Simulation summary

| formula | symmetry | system | theory | volume [Å³ per atom] | expt. |
|---|---|---|---|---|---|
| K2WO4 | C2/m | at 3 GPa | DFT (PBEsol) | 16.8 | K2WO4 (C2/m) at ambient pressure: volume = 18.36 Å³/atom (diffraction) |
| Bi2SbTe3 | P-3m1 | -2.4% biaxial strain in the (0001) plane | r2SCAN meta-GGA | 32.9 | - |